DFT results

| compound | space group | system | method | result | experiment |
|---|---|---|---|---|---|
| SnHfS2Se2 | P2/m | - | DFT-HSE06 | calculated smallest direct gap 0.903 eV | - |
| AsGaAlP3 | Imm2 | - | PET-MAD-S 1.6 (machine-learned potential) | lowest optical phonon at the zone centre (negative if imaginary) -53.00 cm⁻¹ | - |
| trigonal InSc$_{2}$N$_{3}$ | P-3m1 | - | PBE+rVV10L | volume 11.9 Å³ per atom | - |
| hexagonal HfFe$_{6}$Ge$_{6}$ | P6/mmm | FM state | DFT-PBEsol | lattice constant a 4.965 Å; lattice constant c 7.951 Å; density 9.287 g/cm³; mean distance to the nearest neighbour 2.479 Å | HfFe6Ge6 (P6/mmm): a = 5.016, c = 8.038 Å (diffraction) |